We ran DFT-LDA on a neutral missing Si atom (V_Si) (site 6 of 8) in trigonal GeSi2 [P3m1] (cell size N_atoms = 36) and found that its calculated energy gap between occupied and unoccupied states is 0.000 eV.

We ran PET-OMat-S+D3(BJ) (machine-learned potential) on the (110) chalcopyrite MgN2Si surface (slab thickness = 4.9 Å) and found that its surface energy is 2.50 J m-2.

We ran mBJ on cubic GeRu [Pm-3m] and found that its calculated energy gap between occupied and unoccupied states is 0.000 eV.

When the (001) trirutile MgO6Ta2 surface (slab thickness = 18.4 Å) is calculated with DFT-LDA (remark: doubtful: it includes the strain energy of another functional's geometry), the surface energy is 2.58 J m-2.

When a substitutional In impurity at the Si site (In_Si) in hexagonal ordered Sn1.5Si1.5N4 [P-6] (sublattice concentration 1/6) is calculated with SevenNet-l3i5 (machine-learned potential), the substitution energy is 3.79 eV.

We ran GGA-PBEsol on ZrTiN [Cmmm] and found that its lowest zone-centre optic mode frequency (negative when imaginary) is 74.66 cm⁻¹.

We ran DFT-LDA on monoclinic S3Se3Sn2Ta [Cm] and found that its electronic density of states near the Fermi level (within about 0.2 eV) is 0.225 states/eV per atom.

When monoclinic Mo2Se6W [Cm] is calculated with PBE+D3(BJ), the a-axis length is 12.83 Å, the unit cell dimension b is 3.285 Å, the lattice constant c is 9.890 Å, the mass per unit volume is 7.931 g cm⁻³, the nearest-neighbor distance averaged over all atoms is 2.529 Å and the β (conventional cell) is 121.4 °.

We ran HSE06@PBE on orthorhombic GeSeSnTe [Pmc21] and found that its calculated smallest valence-to-conduction band gap at the same k-point is 1.060 eV.

When the (10-10) surface of Ca2PbF6 [P-3m1] (10.4 Å film) is calculated with GGA-PBE, the surface energy is 0.51 J m-2.

We ran HSE06@PBE on the (010) orthorhombic BiClSe surface [Pnma] (slab thickness = 6.2 Å) and found that its VBM depth below vacuum is 6.26 eV.

We ran r2SCAN meta-GGA on monoclinic LiNa3Nb4O12 [C2] and found that its orientationally averaged electronic relative permittivity ε_r,∞ is 3.659 and its mean long-wavelength refractive index is 1.913.

We ran GGA-PBE on the (010) surface of LaAu [Cmcm] (17.0 Å film) and found that its electronic density of states near the Fermi level (within about 0.2 eV) is 0.923 states/eV per atom.

We ran GGA-PBE on PbHfO3 [P4mm] and found that its average volume per atom is 14.5 Å³/atom. In experiments on PbHfO3 (Pbam), the volume is 14.12 Å³/atom (diffraction).

We ran MACE-MPA-0 (machine-learned potential) on the (110) tetragonal InLiO surface [P4/mmm] (slab thickness = 8.6 Å) and found that its surface energy is 0.57 J m-2.

We ran GGA-PBEsol on a substitutional B impurity at the C site (B_C) in trigonal C2Cs2Pd [P-3m1] (sublattice concentration 1/12) (remark: doubtful) and found that its net magnetic moment of the simulation cell (spin only) is 1 Bohr magnetons and its maximum local spin moment is 0.318 Bohr magnetons.

We ran r2SCAN meta-GGA on cubic perovskite BaNbO3 [Pm-3m] and found that its electronic density of states near the Fermi level (within about 0.4 eV) is 0.253 states/eV per atom, its Voigt–Reuss–Hill shear modulus is 96.95 GPa, its E_Hill is 247.6 GPa, its C11 is 340.5 GPa, its C12 is 107.5 GPa and its C44 is 85.74 GPa.

We ran PBE+D3(BJ) on an ultrathin sheet of trigonal SSeTi [P3m1] (2L) and found that its cleavage energy E_cl is 0.56 J m-2.

When monoclinic AlCu2InO8Sn2 [C2/m] is calculated with DFT-LDA, the formation energy from the elements is -1.61 eV/atom.

We ran WC on the (010) orthorhombic TiW surface [Cmmm] (slab thickness = 9.0 Å) and found that its electronic density of states near the Fermi level (within about 0.2 eV) is 1.419 states/eV per atom.

We ran DFT-LDA on the (100) monoclinic AlCu surface [C2/m] (slab thickness = 12.9 Å) and found that its electronic density of states near the Fermi level (within about 0.2 eV) is 0.295 states/eV per atom.

When orthorhombic Ge6Mo2W [C222] is calculated with LAK, the calculated energy gap between occupied and unoccupied states is 0.066 eV.

We ran PBE+SOC on the (110) B2 AlRu surface (slab thickness = 6.4 Å) and found that its electronic density of states near the Fermi level (within about 0.2 eV) is 0.969 states/eV per atom.

We ran GGA-PBEsol on a neutral missing Se atom (V_Se) in tetragonal SeY [I4/mmm] ((001)-oriented, in-plane biaxial strain of -2%, supercell size 32 atoms) and found that its electronic density of states near the Fermi level (within about 0.4 eV) is 0.493 states/eV per atom.